Calculated properties

Compound; Space group; experiment; Functional; Remark; Result
PbMgSeTe; R3m; -; PET-MAD-S 1.6 (machine-learned potential); -; "elastic constant C44 26.47 GPa; Poisson's ratio (Hill average) 0.280; longitudinal speed of sound in a polycrystal 3.456 km/s; transverse speed of sound in a polycrystal 1.909 km/s; elastic Debye temperature 209.2 K"
Cd2SSe; P3m1; -; DFT (PBE); -; "elastic constant C44 13.61 GPa; Poisson's ratio (Hill average) 0.353; longitudinal speed of sound in a polycrystal 3.727 km/s; transverse speed of sound in a polycrystal 1.777 km/s; elastic Debye temperature 196.3 K"
Hf2Ti2AlN3; P63/mmc; -; SevenNet-l3i5 (machine-learned potential); -; "elastic constant C44 85.29 GPa; Poisson's ratio (Hill average) 0.293"
Al4B4N4AsP3; P-6m2; -; MACE-MPA-0+D3(BJ) (machine-learned potential); doubtful: it relaxed to a cell whose proportions differ from the given one's by over 8%; "elastic constant C44 16.95 GPa; highest zone-centre vibration of the computed cell 823.0 cm⁻¹; energy of mixing from AlBNAs and AlBNP in the P-6m2 structure -0.779 meV/atom"
Ba2SrZrTi2O9; P-3m1; -; MACE-MPA-0+D3(BJ) (machine-learned potential); -; "elastic constant C44 97.52 GPa; highest zone-centre vibration of the computed cell 781.0 cm⁻¹; Poisson's ratio (Hill average) 0.251; longitudinal speed of sound in a polycrystal 7.223 km/s; transverse speed of sound in a polycrystal 4.163 km/s; elastic Debye temperature 580.6 K"
TiNbO4; P-421m; -; MACE-MPA-0 (machine-learned potential); -; elastic constant C44 71.96 GPa
Sn2TiS2Se4; P3m1; -; PET-OMat-S+D3(BJ) (machine-learned potential); -; elastic constant C44 10.86 GPa
Cd2HfGeO6; R3; -; MACE-MPA-0+D3(BJ) (machine-learned potential); -; "elastic constant C44 82.92 GPa; highest zone-centre vibration of the computed cell 745.4 cm⁻¹; Poisson's ratio (Hill average) 0.290; longitudinal speed of sound in a polycrystal 5.870 km/s; transverse speed of sound in a polycrystal 3.191 km/s; elastic Debye temperature 467.9 K"
InAgTe2 chalcopyrite; -; longitudinal speed of sound 3.125 km/s (polycrystal, 295 K, ultrasonic pulse-echo), transverse speed of sound 1.5 km/s (at room temperature, by ultrasonic pulse-echo, on a polycrystal), Debye temperature 156 K (calorimetric, low-temperature heat capacity); SevenNet-l3i5+D3(BJ) (machine-learned potential); -; "elastic constant C44 12.61 GPa; Poisson's ratio (Hill average) 0.386; longitudinal speed of sound in a polycrystal 2.950 km/s; transverse speed of sound in a polycrystal 1.269 km/s; elastic Debye temperature 132.6 K"
CrMo2WN4; P-3m1; -; PET-OMat-S (machine-learned potential); -; "elastic constant C44 201.3 GPa; Poisson's ratio (Hill average) 0.251; longitudinal speed of sound in a polycrystal 7.523 km/s; transverse speed of sound in a polycrystal 4.337 km/s; elastic Debye temperature 671.1 K"
Ba2SrSi6; P-3m1; -; PET-OMat-S (machine-learned potential); -; "elastic constant C44 48.94 GPa; Poisson's ratio (Hill average) 0.221; longitudinal speed of sound in a polycrystal 5.036 km/s; transverse speed of sound in a polycrystal 3.015 km/s; elastic Debye temperature 339.6 K"
LaAsO4; I41/amd; -; DFT (PBE); -; "elastic constant C44 39.27 GPa; Poisson's ratio (Hill average) 0.347; longitudinal speed of sound in a polycrystal 5.509 km/s; transverse speed of sound in a polycrystal 2.664 km/s; elastic Debye temperature 358.4 K"
ordered In0.5Al0.5P0.5As0.5; P3m1; -; SevenNet-0 (machine-learned potential); -; "elastic constant C44 24.06 GPa; Poisson's ratio (Hill average) 0.322; longitudinal speed of sound in a polycrystal 4.924 km/s; transverse speed of sound in a polycrystal 2.524 km/s; elastic Debye temperature 288.6 K"
ordered Sn0.5Ge0.25Si0.25; R3m; -; MACE-MPA-0 (machine-learned potential); -; "elastic constant C44 15.40 GPa; Poisson's ratio (Hill average) 0.354; Vickers hardness (empirical estimate) 2.373 GPa; longitudinal speed of sound in a polycrystal 3.743 km/s; transverse speed of sound in a polycrystal 1.779 km/s; elastic Debye temperature 195.6 K"
ordered PbSe0.375S0.125Te0.5; R-3m; -; MACE-MPA-0 (machine-learned potential); -; "elastic constant C44 31.30 GPa; highest zone-centre vibration of the computed cell 144.9 cm⁻¹; energy of mixing from Pb2SeTe and Pb2STe in the R-3m structure 0.891 meV/atom; Poisson's ratio (Hill average) 0.279; longitudinal speed of sound in a polycrystal 2.996 km/s; transverse speed of sound in a polycrystal 1.658 km/s"
AlGaInSb3; P3m1; -; DFT (PBE); doubtful; "elastic constant C44 21.82 GPa; Poisson's ratio (Hill average) 0.278; Vickers hardness (empirical estimate) 3.361 GPa; longitudinal speed of sound in a polycrystal 3.824 km/s; transverse speed of sound in a polycrystal 2.119 km/s; elastic Debye temperature 220.9 K"